## Cu2Sb-type dimanganese antimonide
r2SCAN0 results
volume: 20.8 Å³ per atom
lab value: volume 18.17 Å³/atom (diffraction)